Calculated properties

tetragonal Pt₂Si (under uniaxial strain of +3.6% in the [100] direction) was studied in CHGNet 0.3.0 (machine-learned potential) (remark: without LO-TO splitting), where its ω_max(Γ) equals 216 cm⁻¹.
CuBr-V (at p = 2 GPa) was studied in GFN1-xTB (tight binding) (remark: without LO-TO splitting), where its ω_max(Γ) equals 203 cm⁻¹. In the lab, CuBr (F-43m) at ambient pressure shows a highest zone-centre phonon of 138 cm⁻¹ (single crystal, 80 K, Raman).
ordered W₀.₅Mo₀.₅O₃ (P4/n) was studied in vdW-DF-cx (remark: without LO-TO splitting), where its ω_max(Γ) equals 1026 cm⁻¹.
ScGaIn₂As₄ (P3m1) was studied in MACE-MPA-0+D3(BJ) (machine-learned potential) (remark: without LO-TO splitting), where its ω_max(Γ) equals 251 cm⁻¹.
Within Tersoff (force field), 2H-Ge (+1.5% equibiaxial strain in (0001), other strain components zero) (remark: without LO-TO splitting) is found to have an ω_max(Γ) of 321 cm⁻¹. As measured, unstrained Ge (4-layer polytype, P63/mmc) has a highest zone-centre phonon of 299 cm⁻¹ (powder, Raman).
Within PET-OMat-S (machine-learned potential), ordered Ta₀.₅Nb₀.₅N (P6̄m2) (remark: without LO-TO splitting) is found to have an ω_max(Γ) of 621 cm⁻¹.
Within DFT-PBEsol, CdTe (+2% (111) biaxial strain) (remark: without LO-TO splitting) is found to have an ω_max(Γ) of 138 cm⁻¹. In the lab, unstrained CdTe (F-43m) shows a highest zone-centre phonon of 141 cm⁻¹ (Raman scattering).
Zn₂MgSSe₂ (P3̄m1) was studied in PET-OMat-S (machine-learned potential) (remark: without LO-TO splitting), where its ω_max(Γ) equals 285 cm⁻¹.
GaScO3 (R-3c) (on the lattice of InScO3) was studied in MACE-MPA-0 (machine-learned potential) (remark: without LO-TO splitting), where its ω_max(Γ) equals 572 cm⁻¹.
Within PET-MAD-S 1.6 (machine-learned potential), NbNaS₂ (P6₃/mmc) (-0.75% (0001) biaxial strain) (remark: without LO-TO splitting) is found to have an ω_max(Γ) of 401 cm⁻¹.
Within PET-OMat-S (machine-learned potential), Mg3Cd3P4 (P-42m) (remark: without LO-TO splitting) is found to have an ω_max(Γ) of 323 cm⁻¹.
ScAuO₃ (C2/c) was studied in SevenNet-0 (machine-learned potential) (remark: without LO-TO splitting), where its ω_max(Γ) equals 594 cm⁻¹.